How well do first-principles methods describe RbGeB3O7 (Pna21)?

Volume. Measurements give 12.83 Å³/atom (293 K, diffraction). Calculations give 12.95 Å³/atom with DFT-r2SCAN.